{"formula": "SrIn₂S₄ (strontium indium sulfide)", "sg": "R-3m", "xc": "HSE06", "theoretical electronic band gap [eV]": 1.37}
{"formula": "InTh", "sg": "I4₁/amd", "xc": "r²SCAN", "theoretical electronic band gap [eV]": 0.00}
{"formula": "C₇Nb₁₀", "sg": "C2/m", "xc": "r²SCAN", "theoretical electronic band gap [eV]": 0.00}
{"formula": "Cs2Cd3Nb2S9", "sg": "P1", "xc": "DD-r²SCANH with spin-orbit coupling", "theoretical electronic band gap [eV]": 3.85}
{"formula": "Pa₂Ru₂Sn", "sg": "Cmmm", "xc": "r²SCAN", "theoretical electronic band gap [eV]": 0.00}
{"formula": "BaLaMnO₄", "sg": "P4/mmm", "xc": "r²SCAN", "theoretical electronic band gap [eV]": 0.00}
{"formula": "rhombohedral indium monoselenide", "xc": "GW (G₀W₀@r²SCAN)", "theoretical electronic band gap [eV]": 1.57, "measured": "band gap = 1.35 eV (at an unstated temperature, from exciton peaks in transmission)"}
{"formula": "Br₆NbRb", "sg": "F-43m", "xc": "HSEsol", "theoretical electronic band gap [eV]": 2.30}
{"formula": "B₂SSe", "sg": "R-3m", "xc": "HSE06", "theoretical electronic band gap [eV]": 2.81}
{"formula": "Gd₂O₂(CO₃) (gadolinium oxycarbonate)", "sg": "Cmcm", "xc": "r²SCAN", "theoretical electronic band gap [eV]": 4.44}
{"formula": "AuCuI₂", "sg": "Cmme", "xc": "HSE06", "theoretical electronic band gap [eV]": 2.17}
{"formula": "GeHg₂Se₄", "sg": "I-4", "xc": "GW (G₀W₀@r²SCAN)", "theoretical electronic band gap [eV]": 1.35, "measured": "band gap = 1.17 eV (powder, UV-vis diffuse reflectance)"}
{"formula": "F₄HgNa₂", "sg": "Pbam", "xc": "HSE06", "theoretical electronic band gap [eV]": 4.06}
{"formula": "F₂FeO₆S₂", "sg": "C2", "xc": "r²SCAN+U", "theoretical electronic band gap [eV]": 3.35}
{"formula": "AsI₃ (arsenic(III) iodide)", "sg": "R-3", "xc": "r²SCAN+rVV10", "theoretical electronic band gap [eV]": 2.33, "measured": "band gap = 2.08 eV (293 K, indirect, optical absorption)"}
{"formula": "GeO₆Sr₂Zr", "sg": "P4/mbm", "xc": "HSE06", "theoretical electronic band gap [eV]": 3.99}